Compound	Space group	System	experimental value	Functional	Remark	Result
HfSnO4	I4_1/amd, no. 141	Sb atom occupying a Hf lattice site, 1/4 substitution	-	PBE	-	substitution energy 7.29 eV
WMo3S8	Pmm2, no. 25	neutral W-on-Mo antisite defect (site 3 of 3), 24-atom supercell, referenced to the pure elements	-	PBE+D3(BJ)	-	formation energy E_f 0.16 eV
Pd3B	Pnma, no. 62	(001) slab, t_film = 4.8 Å	-	PBEsol	-	average nearest-neighbor distance 2.042 Å; slab thickness between the outermost nuclei 3.224 Å; minimum nearest-neighbour distance 2.018 Å
InGa2Se3	-	Ge atom occupying an In lattice site (site 2 of 2) in a sheet, 16.7% Ge substitution	-	HSE06	doubtful: the k-mesh, or the interpolation on it, may be too coarse	electron affinity (EA) 3.81 eV
MoP2 (molybdenum diphosphide)	Cmc2_1, no. 36	(010) slab, t_film = 5.6 Å	-	PBE	-	surface formation energy 1.27 J/m²
Na3As-type sodium phosphide	-	(0001) slab, t_film = 8.8 Å	-	HSE03	-	computed lowest direct bandgap 0.869 eV
alpha-diniobium carbide	Pnma, no. 62	(100) slab, t_film = 21.7 Å	-	PBEsol	-	mean density of states in a window of roughly ±0.2 eV centred on E_F 0.501 states/eV per atom
Al6P5N	P31m, no. 157	-	-	PET-MAD-S 1.6 (machine-learned potential)	-	formation enthalpy -0.78 eV/atom
hexagonal sodium antimonide	-	Pb atom occupying a Na lattice site (11-fold site), 1/18 substitution	-	LAK	doubtful: it includes the strain energy of another functional's geometry	substitution energy 1.12 eV
BaNi2As2	C2/m, no. 12	(001) slab, t_film = 7.8 Å	-	optB88-vdW	-	surface formation energy 0.74 J/m²
Ba2CaB2O6	C2/m, no. 12	(100) slab, t_film = 8.4 Å	-	PBE+D3(BJ)	-	valence band maximum below the vacuum level 3.77 eV
HfTaNbC3	P-3m1	Sc substituting for Hf, 1 in 6	-	PBE	-	mean density of states in a window of roughly ±0.4 eV centred on E_F 0.277 states/eV per atom
InGaAlAs3	Imm2, no. 44	-	-	PBEsol	doubtful: the gap is so narrow that the bands may be inverted	effective mass of electrons 0.02 m_0
LiSb	P4/mmm, no. 123	neutral Sb self-interstitial, 32-atom simulation cell	-	r²SCAN	-	mean density of states in a window of roughly ±0.4 eV centred on E_F 0.308 states/eV per atom
Ge3Si7	Cm, no. 8	-	Si0.70Ge0.30 (alloy, amorphous): optical gap = 1.5 eV (film, hydrogenated amorphous alloy)	LDA	-	computed largest E_g near the Fermi energy 0.405 eV; computed HOMO-LUMO energy gap ΔE_HL 0.405 eV
CoCuAl2	Pmc2_1, no. 26	(010) slab, t_film = 5.1 Å	-	PBE	-	surface formation energy 1.57 J/m²
ReSSe	P-3m1, no. 164	two-dimensional (2D) nanosheet, 3-layer-thick film	-	LDA	-	mean density of states in a window of roughly ±0.2 eV centred on E_F 0.597 states/eV per atom
TiSi (titanium monosilicide)	Cmmm, no. 65	(100) slab, t_film = 9.0 Å	-	PBEsol	-	WF 4.02 eV
alpha-cristobalite SiO2	P43212	(001) surface, 8.8 Å film	SiO2 (amorphous): ionisation energy = 9.4 eV	LDA	-	valence band maximum below the vacuum level 8.37 eV
Ca2AsH	P4/mmm, no. 123	neutral As self-interstitial, 32-atom simulation cell	-	optB88-vdW	doubtful: the moment doesn't fit the electron count, so bands are partly filled on this k-mesh	net magnetic moment of the simulation cell (spin only) 0.622 μB; largest on-site spin moment 0.182 μB
cubic boron phosphide	-	-	BP (F-43m): smallest direct gap = 4.25 eV (film, photo- and electroreflectance)	LDA	-	computed lowest direct bandgap 3.442 eV
Ge3Si2C	P3m1	neutral C vacancy, 24-atom cell, from the pure elements	-	LDA	doubtful: it includes the strain energy of another functional's geometry	formation energy E_f -2.34 eV
Ni6CuAu5	Pmm2, no. 25	-	-	PBE	doubtful	magnetic moment 0.20 μ_B/atom
SiSn	Pm, no. 6	-	-	PBE	-	computed E_gap 0.00 eV
BiSb3Se2Te4	Cm, no. 8	-	-	PBE+D3(BJ)	-	average spacing between adjacent layers 9.786 Å
cubic perovskite potassium magnesium hydride	-	Ba atom occupying a K lattice site, 1/8 substitution	-	PBE+D3	doubtful: it includes the strain energy of another functional's geometry	substitution energy -1.46 eV
Ag5HgSn2	Pm, no. 6	-	-	PET-OMat-S (machine-learned potential)	-	bulk elastic modulus 63 GPa
Sn3Te2Se4	-	two-dimensional (2D) nanosheet	-	r²SCAN	-	electron affinity (EA) 5.30 eV
RbAlHf2S5O	Amm2, no. 38	-	-	SevenNet-l3i5+D3(BJ) (machine-learned potential)	-	Debye temperature from elastic constants 312.8 K
Sb2STe2	C2/m, no. 12	-	-	PBE	without LO-TO splitting	ω_max(Γ) 223 cm⁻¹
K3SbO4	P2/c	-	-	PBEsol	-	average nearest-neighbor distance around K (CN = 2) 2.580 Å
Rb2N2O3Se2S	Pm, no. 6	-	-	LDA	doubtful: it includes the strain energy of another functional's geometry	energy of mixing ΔE_mix (reference states: Rb2N2O3S3 and Rb2N2O3Se3, both in space group Pm) 26.85 meV atom⁻¹